| Formula | Symmetry | System | Method | Remark | Result | measured |
|---|---|---|---|---|---|---|
| Na2MnGe2Se6 | I4/mcm | - | r2SCAN+rVV10 | - | enthalpy of formation -0.74 eV atom⁻¹ | - |
| zinc-blende ZnSe | F-43m | - | rVV10 | - | isotropic shear modulus 25.6 GPa; isotropic Young's modulus 66.8 GPa; orientation-averaged Poisson's ratio 0.303; elastic stiffness constant C11 77.8 GPa; elastic stiffness constant C12 46.0 GPa; elastic stiffness constant C13 46.0 GPa | shear modulus = 29.1 GPa, Young's modulus = 70 GPa (polycrystal, CVD), Poisson's ratio = 0.28 (sphalerite, CVD material), C11 = 81 GPa (298 K), C12 = 48.8 GPa (298 K) |
| Fe2SiO4 | Pnma | - | HSE06+D3 | D3 may have made this false | isotropic shear modulus 53.5 GPa; isotropic Young's modulus 143 GPa; orientation-averaged Poisson's ratio 0.337; elastic stiffness constant C11 179 GPa; elastic stiffness constant C12 102 GPa; elastic stiffness constant C13 103 GPa | shear modulus = 50.7 GPa (295 K, Voigt-Reuss-Hill average of measured elastic constants), Young's modulus = 141 GPa (296 K, from the bulk modulus and Poisson's ratio measured by Chung), Poisson's ratio = 0.332 (295 K, Voigt-Reuss-Hill average of measured elastic constants) |
| β-ruthenium tetraphosphide | P-1, #2 | - | optB86b-vdW | - | mean atomic volume 15.7 Å^3/atom | volume = 15.44 Å³/atom (diffraction) |
| demicheleite-(Cl) (bismuth thiochloride) | - | on the r2SCAN+rVV10 structure | QSGW with the vertex | - | computed band gap Eg 2.97 eV | band gap = 1.89 eV (experimental value quoted from Springer Materials) |
| barium samarium titanium oxide (BaSm2Ti4O12) | Pm, #6 | - | BLYP | - | electronic part of the relative permittivity (εel) 5.59 | - |
| Co-Fe-Ga compound Co2FeGa | Fm-3m, #225 | - | DFT (r2SCAN) | - | enthalpy of formation -0.25 eV atom⁻¹ | formation enthalpy = -103 kJ/mol (give or take 0.027, at 298 K, by direct synthesis calorimetry) |
| In2Li2GeSe6 | Cc, #9 | - | HSEsol | - | computed band gap Eg 2.08 eV | band gap = 2.3 eV (powder) |
| chalcopyrite silver aluminum diselenide | - | - | DFT (r2SCAN) | - | mean atomic volume 24.6 Å^3/atom | volume = 23.83 Å³/atom (diffraction) |
| In2Li2GeS6 | Cc, #9 | - | DFT (r2SCAN) | - | length of lattice vector a 12.305 Å; lattice parameter c 12.253 Å; crystallographic angle β 110.09 degrees | a = 12.165, b = 7.084, c = 12.131 Å (single crystal, 296 K, single-crystal diffraction, on the paper's own axes) |
| VLaI5O16 | P21/c, #14 | - | RPBE | - | total magnetic moment per atom 0.04 μB/atom | - |
| K2EuSiSe5 | P21/c | - | r2SCAN0 | - | total magnetic moment per atom 0.78 μB/atom | - |
| cementite (Fe3C) | Pnma | - | DFT (PBE) | - | length of lattice vector a 5.021 Å; b-axis length 6.726 Å; lattice parameter c 4.479 Å | a = 5.084, b = 6.743, c = 4.514 Å (140 K, diffraction, on the paper's own axes) |
| Cr2(SO4)3 | R-3 | - | DFT (PBE) | - | length of lattice vector a 8.245 Å; lattice parameter c 22.289 Å | a = 8.132, c = 21.943 Å (hexagonal) |
| gamma-caesium lead iodide | Pnma, #62 | - | r2SCAN-L | - | length of lattice vector a 9.102 Å; b-axis length 12.552 Å; lattice parameter c 8.490 Å | a = 10.45, b = 4.796, c = 17.76 Å (295 K, diffraction, on the paper's own axes) |
| SrHI3O9 | P21/c | - | MS2 | - | computed band gap Eg 3.48 eV | - |
| Ni3P | I-4 | - | DFT (r2SCAN) | - | isotropic shear modulus 63.1 GPa; isotropic Young's modulus 173 GPa; orientation-averaged Poisson's ratio 0.370; elastic stiffness constant C11 285 GPa; elastic stiffness constant C12 194 GPa; elastic stiffness constant C13 184 GPa | - |
| Ni2TiIn | Fm-3m | - | revTPSS | - | Ni spin moment 0.00 μB; Ti spin moment 0.00 μB | - |
| beta-sodium disulphide | - | - | DFT (PBEsol) | - | mean atomic volume 21.7 Å^3/atom | Na2S2 (R-3m): volume = 26.23 Å³/atom (diffraction) |
| orthorhombic YFO | Pnma, #62 | - | PBE+U | - | enthalpy of formation -2.79 eV atom⁻¹ | - |
| alpha-ThSi2-type lanthanum disilicide | - | - | PBE0 | - | enthalpy of formation -0.71 eV atom⁻¹ | formation enthalpy = -183 kJ/mol (298 K) |
| ottemannite ditin trisulfide | Pnma, #62 | - | HSE06+D3 | - | mean atomic volume 22.3 Å^3/atom | volume = 23.34 Å³/atom (diffraction) |
| barium gadolinium indium telluride (Ba2GdInTe5) | Cmc21, #36 | - | rVV10 | - | Gd spin moment 6.90 μB | - |
| europium magnesium antimonide (EuMg2Sb2) | P-3m1, #164 | - | DFT (PBEsol) | - | mean atomic volume 28.3 Å^3/atom | volume = 29.49 Å³/atom (diffraction) |
| Nb2CAs MAX phase | - | - | BEEF-vdW | - | length of lattice vector a 3.338 Å; lattice parameter c 12.014 Å | a = 3.31, c = 11.9 Å (MAX phase) |
| monazite-type cerium orthophosphate | - | - | revTPSS | - | enthalpy of formation -2.96 eV atom⁻¹ | formation enthalpy = -1964 kJ/mol (powder, 298 K, oxide melt solution calorimetry) |
| Tm-Au compound TmAu2 | I4/mmm, #139 | - | SCAN | - | length of lattice vector a 3.644 Å; lattice parameter c 8.828 Å | a = 3.644, c = 8.896 Å (diffraction) |
| InBa3S4Cl | I4/mcm, #140 | on the r2SCAN+rVV10 structure | LC-ωPBE | - | computed band gap Eg 8.89 eV | - |
| niobium(V) iodide (NbI5) | P-1, #2 | - | vdW-DF3-opt2 | - | mean atomic volume 37.2 Å^3/atom | volume = 37.95 Å³/atom (diffraction) |
| eulytine (bismuth orthosilicate) | - | - | rev-vdW-DF2 | - | length of lattice vector a 10.331 Å | a = 10.287 Å (diffraction) |
| antifluorite dipotassium sulfide | - | - | BEEF-vdW, with its ensemble's spread | - | enthalpy of formation -1.13 eV atom⁻¹ | formation enthalpy = -380.6 kJ/mol (powder, 298.15 K, National Bureau of Standards selected value from evaluated thermochemical measurements) |
| triclinic cupric tungstate | P-1, #2 | on the r2SCAN structure | PBEsol-1/2 | - | computed band gap Eg 0.64 eV | band gap = 2.3 eV |